First-principles data

Formula; Space group; Case; Functional; Remark; Result; measured
BiGa₂SbSe₃Te₃; -; freestanding sheet; PBEsol; doubtful; E_vac − E_VBM 5.34 eV; -
cubic BaZrO3; Pm-3m; -; r²SCAN; -; mean atomic volume 14.9 Å³/atom; volume 14.73 Å³/atom (diffraction)
NiFeN; P4/mmm; +1.5% (001) biaxial strain, out-of-plane dimension fixed; r²SCAN; -; calculated bandgap 0.00 eV; -
NbRuSr₂O₆; P4/mmm; +1% biaxial strain parallel to (001); PBE; doubtful; spin polarization near the Fermi level -48.75 %; -
LiSbS₂; R3̄m; -; PBE; -; calculated minimum vertical band gap 0.972 eV; -
SiO₂; R32; -; rigid-ion Morse (force field); -; lowest optical phonon frequency at Γ (imaginary shown as negative) 80.95 cm-1; -
InAuCu₂; F4̄3m; -; PBEsol; -; mean atomic volume 15.3 Å³/atom; -
MnMgTe₂; P4̄m2; under uniaxial strain of +2.4% in the [001] direction; r2SCANh; -; largest atomic spin magnetic moment 4.453 μB; -
MoIrO₄; Cmmm; -; PBE; not the ground state; "total DOS at the Fermi energy 0.372 states/eV per atom; spin polarization near the Fermi level 23.00 %"; -
In₂Sc₂YN₅; Imm2; -2% biaxial strain parallel to (001); LDA; -; lowest optical phonon frequency at Γ (imaginary shown as negative) 103.5 cm-1; -
SiGe₅; I4̄m2; 4.5 GPa; PBEsol; -; ΔV/V -5.255 %; -
Sc₄GeTe₇; P3̄m1; -; r2SCAN+rVV10; -; calculated minimum vertical band gap 1.209 eV; -